With HSE06, we obtain for a CsBr2(110) slab (I4/mmm) (10.3 Å thick film) a calculated band-gap energy of 3.21 eV.
Calculations on BaInBi (P3m1) with LDA yield a calculated band-gap energy of 0.48 eV.
With HSE06+D3(BJ), we obtain for a 2D slab of In2Ga4Te3S3 (Cm) (1-layer) a calculated band-gap energy of 2.18 eV.
Calculations on TaPt2Ni (F222) with HISS yield a calculated band-gap energy of 0.00 eV.
Calculations on a scheelite calcium tungsten oxide(101) slab (9.5 Å thick film) with r2SCAN yield a calculated band-gap energy of 4.82 eV.
With r2SCAN, we obtain for a (10-11)-cut slab of RuRh (~9 Å slab cut parallel to the {20-21} planes of the hexagonal parent structure) a calculated band-gap energy of 0.00 eV.
Calculations on a (101)-cut slab of Mg3AuAg2 (approximately 9 Å thick, {310} in cubic notation, with lithium replacing the outermost silver) with r2SCAN yield a calculated band-gap energy of 0.00 eV.
Calculations on wurtzite cadmium(II) oxide with HSE06 yield a calculated band-gap energy of 1.11 eV. In experiments on CdO (Fm-3m), the optical gap is 2.29 eV (polycrystal, direct, Burstein-shifted, electron concentration 0.9 to 1.6e20 cm-3, photocurrent quantum yield spectra).
With HSE12, we obtain for a V3Mo3Al(001) slab (P-1) (11.4 Å thick film) a calculated band-gap energy of 0.00 eV.
Calculations on ordered ScIn0.8Ga0.2 (P4/mmm) with PBEsol yield a calculated band-gap energy of 0.00 eV.
With HISS+SOC, we obtain for CaAuIn2 (Cmcm) a calculated band-gap energy of 0.00 eV. Measurements on it find a band gap of 0 eV (metallic, no gap).
Calculations on Hf3Mn2Ir (P4/mmm) with PBEsol yield a calculated band-gap energy of 0.00 eV.
With r2SCAN+D3(BJ), we obtain for TiSnS3Se (Pm) a calculated band-gap energy of 0.54 eV.
With PBEsol, we obtain for an ordered Cd0.6Zn0.4S0.4Se0.6(11-20) slab (R3m) (6.1 Å thick film) a calculated band-gap energy of 1.74 eV.
With r2SCAN, we obtain for a Zr2Ta2Rh(110) slab (I4/mmm) (4.7 Å thick film) a calculated band-gap energy of 0.00 eV.
With HSE06, we obtain for magnesia (MgO) a calculated band-gap energy of 6.59 eV. As measured, it has a band gap of 7.5 eV (rocksalt, approximate value).
Calculations on In3Ga3S2Te4 (Cm) with GW (G₀W₀@PBEsol) yield a calculated band-gap energy of 1.54 eV.
With r2SCAN+D3(BJ), we obtain for an YPdGa2(010) slab (Cmcm) (10.0 Å thick film) a calculated band-gap energy of 0.00 eV.
Calculations on the (010) surface of CaMg5Cu2 (Immm) (4.1 Å film) with HSE06 yield a calculated band-gap energy of 0.00 eV.
Calculations on a SrGa2Al(010) slab (Pnma) (10.4 Å thick film) with HISS yield a calculated band-gap energy of 0.00 eV.
With r2SCAN+SOC, we obtain for the (010) surface of Hf3TaNb2C6 (C2/m) (9.6 Å film) a calculated band-gap energy of 0.00 eV.
Calculations on YScAl2 (P4/mmm) with LDA yield a calculated band-gap energy of 0.00 eV.
Calculations on an YFeSi(100) slab (P4/nmm) (12.0 Å thick film) with PBEsol yield a calculated band-gap energy of 0.00 eV.
With HSEsol, we obtain for a TaNb2WC4(11-20) slab (R3m) (4.7 Å thick film) a calculated band-gap energy of 0.00 eV.